Computed values

When PdS2 (Pa-3) (on the lattice of PdSe2) is calculated with PBEsol, the lowest optical-branch frequency at the BZ center (negative for an imaginary mode) is 77.68 cm-1.

We ran PBE on trigonal LiMgAlF$_6$ (P$\bar{3}$1c) and found that its theoretical band-gap energy is 7.57 eV.

When trigonal AlBNP (P3m1) (biaxially strained by -1% in the (0001) plane) is calculated with PBE, the a is 3.141 angstrom, the lattice parameter c is 5.347 angstrom, the mass density is 3.008 g/cm3, the mean nearest-neighbour (NN) spacing is 1.769 angstrom, the shortest bond length from P to its first coordination sphere is 1.967 angstrom and the maximum first-shell P–neighbour separation r$_{max}$ is 1.967 angstrom.

We ran PBE on TiGe (F-43m) (remark: doubtful: the cell is unstable against strain in DFT) and found that its second-order elastic constant C$_{11}$ is 50.34 GPa, its second-order elastic constant C$_{12}$ is 64.71 GPa and its second-order elastic constant C$_{44}$ is -12.74 GPa.

We ran MS2 on NiAs-type MoN (P63/mmc) (+1.6% biaxial strain in the (11-20) plane) and found that its theoretical band-gap energy is 0.00 eV. Experimentally, unstrained MoN (P63mc) has a band gap of 0 eV (a metal, no gap).

We ran PBEsol on ScGaN2 (R-3m) (on the lattice of ScInN2) and found that its second-order elastic constant C$_{11}$ is 258.7 GPa, its second-order elastic constant C$_{12}$ is 64.06 GPa, its second-order elastic constant C$_{13}$ is 10.07 GPa, its second-order elastic constant C$_{33}$ is 294.6 GPa and its second-order elastic constant C$_{44}$ is 21.57 GPa.

We ran LDA on TiFeO3 (R3c) (+0.75% biaxial strain in the (0001) plane) and found that its maximum spin magnetic moment on a single atom is 3.749 μ_B. In experiments on unstrained TiFeO3 (R-3), the ordered moment is 4 μB (for Fe, approximate, neutron diffraction).

When hexagonal FeAs (P6$_3$/mmc) (P63/mmc symmetry prior to optimization) is calculated with PBEsol, the magnetic moment per atom is 0.43 μB per atom.

When TaRhCo2 (P4/mmm) (+1.5% biaxial strain in the (100) plane) is calculated with PBEsol (remark: without LO-TO splitting), the highest Γ-point phonon frequency is 248 cm-1.

When Sc2V2NiCu (P4/mmm) (on the lattice of Sc2V2NiAg) is calculated with PBE, the DOS near E$_F$ (about ±0.2 eV) is 0.997 states/eV per atom.

When rhombohedral Si$_5$CGe$_4$ (R3m) (+3% biaxial strain parallel to (0001), zero out-of-plane strain) is calculated with r²SCAN+SOC, the DOS near E$_F$ (about ±0.2 eV) is 0.060 states/eV per atom.

We ran WC on W3RuN4 (P3m1) and found that its DOS near E$_F$ (about ±0.2 eV) is 0.638 states/eV per atom.

When rhombohedral KLiTa$_2$O$_6$ (R32) is calculated with HSE06@PBE, the theoretical band-gap energy is 4.38 eV.

When a freestanding sheet of C is calculated with non-SCC DFTB+LJ (tight binding), the lowest optical-branch frequency at the BZ center (negative for an imaginary mode) is 836.1 cm-1.

We ran PBE on tetragonal NiCu$_2$Zn (P4/mmm) (+1.5% axial strain in the [001] direction) and found that its volume per atom is 12.1 Å³/atom. In experiments on unstrained NiCu2Zn (P4/mmm), the volume is 12.01 Å³/atom (diffraction).

When trigonal TaW$_3$Mo$_2$N$_6$ (P3m1) (biaxially strained by +0.8% in the (0001) plane) is calculated with PBEsol, the volume per atom is 10.3 Å³/atom.

When trigonal HfTa$_2$N$_3$ (P$\bar{3}$m1) is calculated with PET-OMat-S (machine-learned potential), the ΔE$_f$ is -1.21 eV/atom.

When orthorhombic ordered Sn$_{0.25}$Si$_{0.75}$O$_2$ (Cmmm) is calculated with SevenNet-l3i5+D3(BJ) (machine-learned potential), the relative energy E$_{rel}$ (reference: Immm ordering) is -13.29 meV atom⁻¹.

When orthorhombic HfSi$_2$O$_6$ (C222) is calculated with PBE, the maximum first-shell Si–neighbour separation r$_{max}$ is 1.631 angstrom.

When rhombohedral ZnCdGaAl$_3$O$_8$ (R3m) is calculated with MACE-MPA-0 (machine-learned potential), the lowest optical-branch frequency at the BZ center (negative for an imaginary mode) is 145.3 cm-1.

We ran PET-OMat-S (machine-learned potential) on rhombohedral ZnGePAs (R3m) and found that its ΔE$_f$ is -0.08 eV/atom.

We ran rev-vdW-DF2 on trigonal WSnSe$_4$ (P3m1) and found that its DOS near E$_F$ (about ±0.2 eV) is 0.274 states/eV per atom.

When hexagonal InGa$_2$P$_3$ (P6$_3$mc) is calculated with PET-OMat-S (machine-learned potential), the incompressibility is 67 GPa.

When trigonal In$_3$GaAl$_2$N$_6$ (P3m1) (biaxially strained by -1.2% in the (11$\bar{2}$0) plane) is calculated with PET-OMat-S (machine-learned potential), the ΔE vs. the undeformed cell is 3.567 meV atom⁻¹ and the mean biaxial stress (tension positive) is -3.523 GPa.

We ran PBEsol on moganite (SiO$_2$) and found that its ΔE$_f$ is -2.88 eV/atom. Measurements on SiO2 (low-temperature quartz, P3121) find a formation enthalpy of -911.5 kJ/mol (298 K).

When KCrSe2 (R-3m) is calculated with PBE, the a is 3.860 angstrom, the lattice parameter c is 22.24 angstrom, the mass density is 4.323 g/cm3, the mean nearest-neighbour (NN) spacing is 2.759 angstrom, the shortest bond length from Se to its first coordination sphere is 2.589 angstrom and the maximum first-shell Se–neighbour separation r$_{max}$ is 2.589 angstrom. As measured, it has a = 3.806, c = 22.222 Å (295 K, powder X-ray diffraction).

We ran PET-OMat-S (machine-learned potential) on TiCoNiSi6 (P3m1) (remark: without LO-TO splitting) and found that its highest Γ-point phonon frequency is 394 cm-1.

We ran PW91 on cubic Fe$_3$Pt (Pm$\bar{3}$m) (remark: doubtful) and found that its DOS near E$_F$ (about ±0.2 eV) is 1.669 states/eV per atom and its mean magnitude of the group velocity on the Fermi surface is 3.349 10⁵ m/s.

We ran rev-vdW-DF2 on orthorhombic SbB$_7$N$_8$ (Cmm2) and found that its DOS near E$_F$ (about ±0.4 eV) is 0.181 states/eV per atom.

When hexagonal MoReS$_4$ (P$\bar{6}$m2) (external pressure of 0.5 GPa) is calculated with optB88-vdW, the DOS near E$_F$ (about ±0.2 eV) is 0.648 states/eV per atom.

We ran LDA on orthorhombic WP$_2$ (Cmc2$_1$) and found that its DOS near E$_F$ (about ±0.2 eV) is 0.177 states/eV per atom.

We ran GW (G0W0 from PBE) on zinc blende BAs (-2.4% biaxial strain parallel to (001), zero out-of-plane strain) and found that its theoretical lowest direct band-gap energy E$_{dir}$ is 4.058 eV. In experiments on unstrained BAs (zinc blende, F-43m), the smallest direct gap is 4.12 eV (300 K, spectroscopic ellipsometry).